compound	symmetry	theory	result	measured
GaHg3Ti5	P63/mcm	PBE	largest atomic moment 0.16 μB; magnetisation 0.08 T; size of the spin polarisation at Fermi level 11 %; lead of parallel spins over the best other order 0.9 meV per magnetic atom	-
BiCs2F6In	Fm-3m	r²SCAN	magnetic moment 0.00 μB per atom	-
LiNiMn2F7	P-1	r²SCAN+U	formation energy -2.79 eV per atom	-
CdO5SbTl3	P1	r²SCAN+rVV10	magnetic moment 0.00 μB per atom	-
K4CaAs2	P-4m2	r²SCAN	formation energy -0.49 eV per atom	-
H2N3Nb4Os	P-6m2	r²SCAN	magnetic moment 0.00 μB per atom	-
Ag2CO3	Cmcm	optB86b-vdW	volume 13.0 Å³ per atom	Ag2CO3 (P21/m): volume = 12.57 Å³/atom (diffraction)
GaO6Pb2Ta	Fm-3m	DD-r²SCANH with spin-orbit coupling	calculated band gap 3.90 eV	-